Calculated properties

According to r²SCAN+rVV10, neodymium orthoniobate (NdNbO₄) (Cmc2₁) (remark: 4f moments left out) has a net moment of 0.00 μB/atom. At the r²SCANh level, perovskite calcium metaplumbate shows a theoretical band gap of 1.78 eV. According to r²SCAN+rVV10, TlLuTe2 (R-3m) has a volume of 33.2 Å³/atom. According to r²SCAN+D4, lutetium oxide bromide (LuOBr) (P4/nmm) has a density of 7.59 g/cm³. According to DFT-r2SCAN, B2 RuGa (Pm-3m) has a density of 10.52 g/cm³, an energy above competing phases of 5 meV/atom, a cohesive energy of 4.89 eV/atom and a states at Fermi level of 0.88 per eV per atom. At the r²SCAN+rVV10 level, Ba₂ScTaSe₆ (P-3m1) shows a net moment of 0.00 μB/atom. At the DFT-PBEsol level, Ag₅Pb₂O₆ (C2/m) shows a volume of 15.6 Å³/atom. As measured, Ag5Pb2O6 (P-31m) has a volume of 15.03 Å³/atom (diffraction). According to DFT-r2SCAN, ThIr₂B₂ (I4/mmm) has a density of 14.18 g/cm³, an energy above competing phases of 67 meV/atom, a cohesive energy of 7.26 eV/atom and a states at Fermi level of 0.31 per eV per atom. According to r²SCAN+U, LaPrFe₂O₆ (Pmc2₁) has an energy of formation of -2.81 eV/atom. At the DFT-PBE level, Hf2O2SeS (P21) shows a density of 8.61 g/cm³, an energy above competing phases of 43 meV/atom and a cohesive energy of 6.54 eV/atom. At the DFT-HSE06 level, BeMn₂O₄ (Pnma) shows a theoretical least direct gap of 2.07 eV and a density of 4.59 g/cm³. According to DFT-PBE, Sr₂NiO₂Cl₂ (I4/mmm) has a density of 4.33 g/cm³, an energy above competing phases of 56 meV/atom, a cohesive energy of 4.52 eV/atom and a states at Fermi level of 0.36 per eV per atom. According to DFT-PBE, K₃BP₂ (R-3c) has a net moment of 0.00 μB/atom. According to DFT-r2SCAN, Rb2KAgH5 (I4/mcm) has a volume of 20.0 Å³/atom. According to DFT-r2SCAN, CoNiGa₂ (Fm-3m) (non-spin-polarized) has a volume of 11.7 Å³/atom. At the r²SCAN+rVV10 level, Rb2PbF6 (Fm-3m) shows a density of 5.01 g/cm³, an energy above competing phases of 54 meV/atom and a cohesive energy of 3.75 eV/atom. According to r²SCAN+rVV10, RbTlGeTe₄ (I-4) has a density of 5.36 g/cm³ and a cohesive energy of 2.83 eV/atom. At the r²SCAN+rVV10 level, Cs₂FeCl₅ (P4/mmm) shows a density of 3.21 g/cm³, an energy above competing phases of 30 meV/atom and a cohesive energy of 3.45 eV/atom. At the HSEsol level, AlSiCN (P3m1) shows a theoretical band gap of 4.33 eV. At the DFT-r2SCAN level, Ti₂AgAl (P4/mmm) (remark: the magnetic order is undecided) shows a largest atomic moment of 0.81 μB, a magnetisation of 0.36 T, a size of the spin polarisation at Fermi level of 28 % and a lead of parallel spins over the best other order of 1 meV per magnetic atom. According to DFT-r2SCAN, CaAlOsO₅ (C2/c) has a volume of 12.1 Å³/atom. According to DFT-PBE, Tl₂Hg₃Te₄ (C2/c) has a density of 7.91 g/cm³, an energy above competing phases of 14 meV/atom and a cohesive energy of 1.78 eV/atom. According to DFT-r2SCAN, Gd₈O₅N₄H₂ (R3m) (remark: the magnetic order is undecided) has a net moment of 0.00 μB/atom. At the DFT-HSE06 level, beryllium polyphosphate (BeP₂O₆) (C2/m) shows a theoretical least direct gap of 8.18 eV. According to r²SCAN+D4, Hg₅O₄F₂ (P-1) (non-spin-polarized) has a volume of 16.2 Å³/atom. According to r²SCAN+rVV10, KEuPO₄ (P2₁/m) (remark: the magnetic order is undecided) has a net moment of 1.00 μB/atom. At the DFT-HSE06 level, TlCaF3 (R3c) shows a net moment of 0.00 μB/atom. At the DFT-r2SCAN level, K₃U₄O₁₃ (I4/mmm) shows a volume of 15.1 Å³/atom. According to DFT-PBE, Ba₃La₄Bi₆ (R3) has a volume of 40.5 Å³/atom. At the DFT-HSE06 level, layered alpha-lithium metaaluminate shows a theoretical band gap of 8.50 eV. At the DFT-r2SCAN level, Na₄B₂O₅ (Cmcm) shows a net moment of 0.00 μB/atom. According to DFT-r2SCAN, akimotoite (MgSiO3) (R-3) has a shear modulus of 134.2 GPa and a Young's modulus of 333 GPa. Experimentally, MgSiO3 (R-3) has a shear modulus of 132 GPa (ilmenite structure, 298 K, isotropic average). Experimentally, MgSiO3 (phase not stated) has a Young's modulus of 90 GPa (ceramic).